Computed values

## WZ GaAs
RPBE results
lowest optical phonon at the zone centre (negative if imaginary): 58.34 cm⁻¹

## Al2PAs (space group No. 160)
SevenNet-l3i5 (machine-learned potential) results
lowest optical phonon at the zone centre (negative if imaginary): 90.12 cm⁻¹

## α-LiGaO2
DFT (PBEsol) results
lowest optical phonon at the zone centre (negative if imaginary): 214.0 cm⁻¹

## CuAu-ordered InGaSb2 (space group No. 115)
PET-OMAD-S+D3(BJ) (machine-learned potential) results
lowest optical phonon at the zone centre (negative if imaginary): 39.92 cm⁻¹

## MgCo3O4 (space group P3m1)
MACE-MPA-0 (machine-learned potential) results
remark: not the ground state
lowest optical phonon at the zone centre (negative if imaginary): 79.61 cm⁻¹

## SnSiGe2 (space group No. 156), uniaxial [11-20] strain of -1.2%
DFT (r2SCAN) results
lowest optical phonon at the zone centre (negative if imaginary): 44.23 cm⁻¹

## Cd4SSe2Te (space group No. 156), +2% (0001) biaxial strain
DFT (PBEsol) results
lowest optical phonon at the zone centre (negative if imaginary): 26.87 cm⁻¹

## alpha-cristobalite SiO2 (space group No. 92)
DFT (PBE) results
lowest optical phonon at the zone centre (negative if imaginary): 38.90 cm⁻¹
mean electronic relative permittivity: 2.220
lab value: electronic permittivity = 2.202 (along c)

## YScN2 (space group No. 123)
DFT (r2SCAN) results
lowest optical phonon at the zone centre (negative if imaginary): -136.5 cm⁻¹

## Sn2STe, ultrathin sheet, +2% equibiaxial in-plane strain
PET-OMat-S (machine-learned potential) results
lowest optical phonon at the zone centre (negative if imaginary): -109.4 cm⁻¹

## In2PAs (space group No. 115)
DFT (PBEsol) results
lowest optical phonon at the zone centre (negative if imaginary): 59.08 cm⁻¹

## WVS4, sheet, +2.4% biaxial strain in its plane
DFT (PBE) results
lowest optical phonon at the zone centre (negative if imaginary): 137.6 cm⁻¹

## MgZnSeTe (space group No. 160)
vdW-DF-cx results
lowest optical phonon at the zone centre (negative if imaginary): 29.61 cm⁻¹

## InF3 (space group No. 221), -2% (110) biaxial strain
MACE-MPA-0+D3(BJ) (machine-learned potential) results
lowest optical phonon at the zone centre (negative if imaginary): 87.19 cm⁻¹

## Pb3Si (space group R3m)
PET-MAD-S 1.6 (machine-learned potential) results
lowest optical phonon at the zone centre (negative if imaginary): 24.31 cm⁻¹

## MnMg4S5 (space group No. 156)
SevenNet-l3i5 (machine-learned potential) results
lowest optical phonon at the zone centre (negative if imaginary): 26.68 cm⁻¹